DFT results

Within PET-OMat-S (machine-learned potential), Ge3Sn (space group P-3m1) is found to have a volume of 27.0 Å³/atom. rock-salt caesium chloride (space group Fm3̄m) was studied in PBE, where its volume equals 44.1 Å³/atom. In experiments on CsCl (Fm-3m), the volume is 43.24 Å³/atom (diffraction). wurtzite gallium monoarsenide was studied in LDA, where its volume equals 22.2 Å³/atom. In the lab, GaAs (F-43m) shows a volume of 22.59 Å³/atom (diffraction). Within PET-MAD-S 1.6 (machine-learned potential), PbCdCl₄ (space group P4/mmm) is found to have a volume of 25.8 Å³/atom. Within PET-MAD-S 1.6 (machine-learned potential), ordered Sc₀.₈Al₀.₂N (space group Immm) (+0.8% biaxial strain in the (010) plane) is found to have a volume of 10.8 Å³/atom. rutile TiO2 (space group P42/mnm) (+1.5% biaxial strain in the (100) plane) was studied in PET-MAD-S 1.6 (machine-learned potential), where its volume equals 10.5 Å³/atom. Measurements on unstrained TiO2 (P42/mnm) find a volume of 10.39 Å³/atom (300 K, diffraction). manganese nickel nitride (Mn₃NiN) (space group Pm3̄m) was studied in PBEsol, where its volume equals 10.4 Å³/atom. In the lab, it shows a volume of 11.74 Å³/atom (diffraction). Within PBE+D3(BJ), Cs₃CuO (space group P6₃/mmc) is found to have a volume of 37.1 Å³/atom. RuCoPtNi (space group Pmmm) was studied in PBEsol (remark: not the ground state), where its volume equals 12.4 Å³/atom. Within PBE+D3(BJ), SbNbP₂Cl₂ (space group P6̄m2) is found to have a volume of 23.7 Å³/atom. ordered Hg₀.₄Zn₀.₆S₀.₆Se₀.₄ (space group R3m) was studied in PET-MAD-S 1.6 (machine-learned potential), where its volume equals 23.3 Å³/atom. InNaO (space group P4/mmm) (+2% biaxial strain in the (001) plane) was studied in rev-vdW-DF2, where its volume equals 17.9 Å³/atom. Within PBE, RuWO₅ (space group I4mm) (at 3 GPa) is found to have a volume of 16.9 Å³/atom. hexagonal tungsten mononitride (space group P6̄m2) (-1.6% uniaxial strain along [1-100]) was studied in PBE, where its volume equals 10.3 Å³/atom. Experiment gives unstrained WN (P-6m2) a volume of 10.23 Å³/atom (diffraction). CaHgSnSe₃ (space group P6̄) was studied in PBE, where its volume equals 35.0 Å³/atom. ordered PtGe₀.₅Si₀.₅ (space group Pmn2₁) (+0.75% biaxial strain in the (010) plane) was studied in PBE, where its volume equals 16.2 Å³/atom. EuMn₆Sn₄Ge₂ (space group P6/mmm) was studied in PBE+U, where its volume equals 17.1 Å³/atom. CrTi₂VC₄ (space group C2/m) (-0.8% biaxial strain in the (100) plane) was studied in MACE-MPA-0 (machine-learned potential), where its volume equals 9.1 Å³/atom. Within PBE, Ag₂ZrWO₆ (space group R3̄) is found to have a volume of 12.6 Å³/atom. copper thiogallate (CuGaS₂) (space group P3m1) was studied in PBEsol, where its volume equals 18.4 Å³/atom. In experiments on CuGaS2 (I-42d), the volume is 18.75 Å³/atom (diffraction). PtAu (space group P6̄m2) was studied in r2SCAN, where its volume equals 16.4 Å³/atom. Within PBE, marcasite-type osmium diphosphide (-0.8% uniaxial strain along [010]) is found to have a volume of 14.9 Å³/atom. In experiments on unstrained OsP2 (Pnnm), the volume is 14.45 Å³/atom (120 K, diffraction). Within MACE-MPA-0 (machine-learned potential), Be5Hf (space group P6/mmm) is found to have a volume of 10.2 Å³/atom. Within vdW-DF2, TiNiCu (space group I4mm) (+1% uniaxial strain along [110]) is found to have a volume of 13.9 Å³/atom. Within PBE, Zr5Nb (space group Pmmm) is found to have a volume of 22.2 Å³/atom. HfTa2MoC4 (space group R3m) (+3% uniaxial strain along [1-100]) was studied in MACE-MPA-0 (machine-learned potential), where its volume equals 11.4 Å³/atom. Within PBEsol, ordered GaAs₀.₄Sb₀.₆ (space group R3m) (+2% biaxial strain in the (0001) plane) is found to have a volume of 27.0 Å³/atom. Within PBE, Cd₅HgS₃Se₃ (space group Cm) (+2% biaxial strain in the (001) plane) is found to have a volume of 28.9 Å³/atom. Within PBEsol, alpha-trilithium nitride (-1.5% biaxial strain in the (10-10) plane) is found to have a volume of 10.6 Å³/atom. Experiment gives unstrained Li3N (P6/mmm) a volume of 11.36 Å³/atom (diffraction). HfCrFe₂ (space group P4/mmm) (-2.4% uniaxial strain along [001]) was studied in PET-MAD-S 1.6 (machine-learned potential), where its volume equals 12.8 Å³/atom. Within MACE-MPA-0 (machine-learned potential), HfMoCN (space group R3m) is found to have a volume of 11.0 Å³/atom. double perovskite K₂LiScF₆ (at 6 GPa) was studied in r2SCAN, where its volume equals 12.3 Å³/atom.